First-principles data

- Na3SeO4F [I4/mcm]: GGA-PBEsol electron effective mass 0.57 m_e
- C18H14O2S2 [P-1]: optB88-vdW electron effective mass 0.99 m_e
- NaIn3As2Se2 [P-4m2]: PBEsol+D3(BJ) (remark: doubtful: the gap is so narrow that the bands may be inverted) hole mass (harmonic mean over directions) 0.102 m_e
- LiC2N3 [Cmcm]: rVV10 calculated smallest direct gap 3.964 eV
- CZTS [I-4]: HSE06 hybrid DFT calculated band gap 1.48 eV
- rhombohedral antimony telluride, +2.25% [1-100]/[0001] shear strain: PBEsol+D3(BJ) energy relative to the unstrained cell 2.477 meV/atom, shear stress 1.139 GPa
- La2NiVO6 [R-3], P = 4.5 GPa: r2SCAN meta-GGA volume 11.5 Å³/atom
- Co2Ir3NiAl6 [Pm]: GGA-PBEsol density of states within about 0.4 eV of the Fermi level 0.391 states/eV per atom, spin polarisation near the Fermi level 2.02 %, largest spin moment on one atom 0.198 μB
- Sc2GeO2 [I4/mmm]: rSCAN calculated band gap 0.00 eV
- LaPt3B [P4mm]: AM05 formation energy -0.88 eV/atom
- Cd4SnSe5 [I4/mmm], +0.75% uniaxial strain along [110]: GGA-PBEsol volume 23.2 Å³/atom
- C4H5N3O5 [P-1]: rVV10 volume 9.5 Å³/atom [lab value: volume 9.84 Å³/atom (170 K, diffraction)]